{"formula": "AuNiSn2", "sg": "P-31m", "xc": "MACE-MPA-0 (machine-learned potential)", "lowest optical phonon frequency at Γ (imaginary shown as negative) [cm^-1]": 43.95}
{"formula": "Ti2PtAg", "sg": "P4/mmm", "xc": "PBEsol", "cell volume per atom [Å³/atom]": 15.6}
{"formula": "ZrSn3O8", "sg": "Fmm2", "case": "at 3 GPa", "xc": "MACE-MPA-0 (machine-learned potential)", "cell volume per atom [Å³/atom]": 29.3}
{"formula": "Al2O3", "sg": "R3m", "xc": "PBE", "total-energy difference E − E_C2/m [meV atom⁻¹]": 80.10}
{"formula": "NaLiSb2F12", "sg": "R-3m", "case": "+1.6% biaxial strain in the (10-10) plane", "xc": "PBE", "remark": "doubtful", "hole conductivity effective mass (directional harmonic mean) [m_e]": 4.616}
{"formula": "Hf5Al2C3", "sg": "R-3m", "case": "+1.5% biaxial strain in the (0001) plane, other dimensions held", "xc": "PBE", "avg. NN distance rNN [Å]": 2.433, "min. Al–1NN distance [Å]": 3.039, "maximum first-shell Al–neighbour separation r_max [Å]": 3.336}
{"formula": "AlInCO", "sg": "R3m", "case": "at 20 GPa", "xc": "r²SCAN", "cell volume per atom [Å³/atom]": 12.5}
{"formula": "La3V3Tl2C2", "sg": "P-4m2", "xc": "r²SCAN", "cell volume per atom [Å³/atom]": 21.5}
{"formula": "InGaAlN3", "sg": "P63mc", "xc": "PET-OMat-S (machine-learned potential)", "enthalpy of formation [eV atom⁻¹]": -0.56}
{"formula": "SnPb3C2Ge2", "sg": "P3m1", "xc": "WC", "DOS within ~0.2 eV of EF [states/eV per atom]": 0.353}
{"formula": "LaTi2BiO6", "sg": "R32", "case": "+1.6% biaxial strain in the (0001) plane, other dimensions held", "xc": "SevenNet-l3i5 (machine-learned potential)", "strain energy per atom [meV atom⁻¹]": 7.493, "mean in-plane stress (negative in compression) [GPa]": 5.841}
{"formula": "La2AuAgAl6", "sg": "P4mm", "xc": "PBEsol", "DOS within ~0.2 eV of EF [states/eV per atom]": 0.254}
{"formula": "MoPI", "sg": "P-6m2", "xc": "RPBE", "net magnetization [μ_B/atom]": 0.32}
{"formula": "GaS", "case": "sheet, -3% biaxial strain in its plane", "xc": "rev-vdW-DF2", "strain energy per atom [meV atom⁻¹]": 17.68, "avg. in-plane σ2D (tension > 0) [N/m]": -3.510}
{"formula": "HfWNbN3", "sg": "Imm2", "xc": "PET-MAD-S 1.6 (machine-learned potential)", "cell volume per atom [Å³/atom]": 10.9}
{"formula": "AuAg3", "sg": "R-3m", "xc": "PBE", "cell volume per atom [Å³/atom]": 17.7}
{"formula": "Zn4Sn2SiGeO12", "sg": "R3", "case": "at 5 GPa", "xc": "PBE", "calculated band gap [eV]": 1.70}
{"formula": "Zr2Ag", "sg": "I4/mmm", "xc": "LDA", "lowest optical phonon frequency at Γ (imaginary shown as negative) [cm^-1]": 122.3}
{"formula": "hexagonal diamond (C)", "xc": "GFN1-xTB (tight binding)", "bulk modulus K [GPa]": 529, "experimental value": "C (diamond, Fd-3m): bulk modulus 443 GPa"}
{"formula": "HfC", "sg": "P63mc", "xc": "vdW-DF2", "remark": "doubtful: it includes the strain energy of another functional's geometry", "enthalpy of formation [eV atom⁻¹]": -0.63, "experimental value": "HfC (fcc metal sublattice, Fm-3m): formation enthalpy -208 kJ/mol (298 K)"}
{"formula": "face-centered cubic Co", "xc": "r²SCAN", "cell volume per atom [Å³/atom]": 10.8, "experimental value": "volume 11.13 Å³/atom (291 K, diffraction)"}
{"formula": "In2GaAl2Sb5", "sg": "R3m", "xc": "PBE", "cell volume per atom [Å³/atom]": 32.6}
{"formula": "Ta2O5", "sg": "Pbam", "xc": "r²SCAN", "cell volume per atom [Å³/atom]": 17.3, "experimental value": "Ta2O5 (Pmmm): volume 12.73 Å³/atom (diffraction)"}
{"formula": "NbTiO4", "sg": "Pc", "xc": "PBEsol", "density [g/cm^3]": 5.756, "avg. NN distance rNN [Å]": 1.987, "cell length a [Å]": 4.801, "cell parameter along the b axis [Å]": 5.050, "lattice parameter c [Å]": 4.874, "lattice angle β of the conventional cell [degrees]": 90.88}